Crystal & Space group & System & Theory & Remark & Result & measured \\
\hline
CrC & Fm$\bar{3}$m, cubic & under biaxial strain of -2% in the (001) plane & LDA & doubtful & largest spin moment on one atom 0.001 μB & - \\
CrAsSe$_4$ & C2/m, monoclinic & parallel magnetic moments & rev-vdW-DF2 & - & largest spin moment on one atom 2.347 μB; density of states within about 0.4 eV of the Fermi level 0.532 states/eV per atom; spin polarisation near the Fermi level 23.40 % & - \\
CdFeC$_2$O$_6$ & R$\bar{3}$, rhombohedral & alternating spin-up and spin-down (10$\bar{1}$0) planes & r²SCAN & - & largest spin moment on one atom 3.551 μB & - \\
Rb$_3$ErV$_2$O$_8$ & P$\bar{3}$m1, trigonal & lattice parameters set to K$_3$ErV$_2$O$_8$ values & r2SCAN+SOC & - & largest spin moment on one atom 2.863 μB; largest orbital moment on one atom, in size 0.961 μB & - \\
RuGaO$_4$ & P2$_1$/c, monoclinic & - & HSE06 & - & largest spin moment on one atom 0.716 μB & - \\
Mg$_2$Sc$_3$MnS$_8$ & R$\bar{3}$m, rhombohedral & 3 GPa & HSE06 & - & largest spin moment on one atom 4.006 μB & - \\
Na2InNiF8 & P2/m & on the lattice of Ag2InNiF8 & rev-vdW-DF2 & - & largest spin moment on one atom 0.799 μB & - \\
K$_2$RuI$_6$ & Fm$\bar{3}$m, cubic & - & HSE06 & - & largest spin moment on one atom 1.606 μB & - \\
Mn$_2$Ga$_2$Se$_5$ & P$\bar{3}$m1, trigonal & - & HSE06 & not the ground state & largest spin moment on one atom 4.604 μB & - \\
Rh$_2$Co & Cm, monoclinic & spin spiral, turn angle 120° & GGA-PBEsol & - & largest spin moment on one atom 1.477 μB; density of states within about 0.4 eV of the Fermi level 1.746 states/eV per atom & - \\
K2BaMnV2O8 & P-3m1 & +2% biaxial strain in the (11-20) plane & PBEsol+U & - & largest spin moment on one atom 4.594 μB & - \\
MnNiCl$_6$ & P$\bar{3}$1m, trigonal & - & PBEsol+SOC & - & largest spin moment on one atom 2.764 μB; largest orbital moment on one atom, in size 0.124 μB & - \\
VW$_3$S$_4$Te$_4$ & P3m1, trigonal & - & r2SCAN+rVV10 & doubtful & largest spin moment on one atom 1.158 μB & - \\
Ta$_3$MoO$_8$ & I4/mmm, tetragonal & - & r²SCAN & - & largest spin moment on one atom 1.649 μB & - \\
NiVO$_4$ & P2/c, monoclinic & lattice parameters set to FeVO$_4$ values & HSE06 & - & largest spin moment on one atom 1.339 μB & - \\
CrFI$_2$ & Immm, orthorhombic & - & TM & - & largest spin moment on one atom 2.919 μB & - \\
UNi$_4$Sn & F$\bar{4}$3m, cubic & - & PBEsol+SOC & doubtful & largest spin moment on one atom 0.011 μB & - \\
SrCr2O5 & P21/m & - & HSE06 & - & largest spin moment on one atom 1.641 μB & - \\
Cs$_2$MnF$_5$ & P4/mmm, tetragonal & under biaxial strain of +0.5% in the (001) plane & B1WC & not the ground state & largest spin moment on one atom 3.728 μB & - \\
CsRb$_2$MnO$_4$ & I$\bar{4}$2m, tetragonal & - & ωB97X & - & largest spin moment on one atom 1.742 μB & - \\
RbCrI3 & C2/m & spins ferromagnetic & HSE06 & - & largest spin moment on one atom 3.745 μB & - \\
VS$_2$ & Pa$\bar{3}$, cubic & - & HSE06+D3(BJ) & - & largest spin moment on one atom 2.566 μB & - \\
LiCrO$_2$ & C2/m, monoclinic & under biaxial strain of +1.5% in the (001) plane & SCAN & - & largest spin moment on one atom 2.769 μB & unstrained LiCrO2 (R-3m): ordered moment 2.68 μB (for Cr, neutron diffraction) \\
BaLa$_2$FeO$_6$ & R$\bar{3}$, rhombohedral & - & GGA-PBEsol & - & largest spin moment on one atom 1.759 μB & - \\